Zr2Mo3Si4 (P21/c) by r2SCAN -> volume per atom 15.6 Å³ per atom
La3Mg9Ag2 (Immm, No. 71) by r2SCAN -> volume per atom 25.6 Å³ per atom
CsLi2CeBr6 (R-3, No. 148) by r2SCAN+U -> volume per atom 38.2 Å³ per atom
Cs3PaNp2Se6 (C2/m, No. 12) by r2SCAN+rVV10 -> volume per atom 33.4 Å³ per atom
C10H22Cl4Cu2N2 (P21/c, No. 14) by r2SCAN+rVV10 -> volume per atom 9.5 Å³ per atom
SrAu2Sn2 (P4/nmm, No. 129) by r2SCAN -> volume per atom 25.2 Å³ per atom
Cs8OI3Br3 (R-3m, No. 166) by r2SCAN+rVV10 -> volume per atom 52.4 Å³ per atom
Ca5Ir19P12 (P-62m, No. 189) by r2SCAN -> volume per atom 15.1 Å³ per atom [experimental value: volume 15.05 Å³/atom (diffraction)]